| compound | symmetry | case | functional | remark | result | lab value |
|---|---|---|---|---|---|---|
| La2TiFeO6 | P4/mmm | at 5 GPa | PBEsol | doubtful | maximum local spin moment 1.332 μ_B | - |
| Hf3Si3N8 | R3 | - | MACE-MPA-0+D3(BJ) (machine-learned potential) | - | K0 169 GPa | - |
| Fe2Co2PdNi3 | Pmm2 | - | PBEsol | - | mean atomic volume 11.2 Å³/atom | - |
| Li2AgP | P6_3/mmc | - | TPSS | - | density of states within about 0.2 eV of the Fermi energy 0.070 states/eV per atom | - |
| C49 HfGe2 | - | +0.5% biaxial strain in the (001) plane | r2SCAN | - | mean atomic volume 17.8 Å³/atom | unstrained HfGe2 (Cmcm): volume 18.03 Å³/atom (diffraction) |
| ScTe | P6_3/mmc | +1.5% uniaxial strain along [11-20] | PET-OMAD-S (machine-learned potential) | - | mean atomic volume 24.4 Å³/atom | unstrained ScTe (P63/mmc): volume 24.71 Å³/atom (293 K, diffraction) |
| Hf2TiSnO8 | P2 | - | PBEsol | - | calculated bandgap 2.94 eV | - |
| Mo3Zr2N5 | R-3m | on the lattice of Ti3Zr2N5 | r2SCAN | - | calculated bandgap 0.00 eV | - |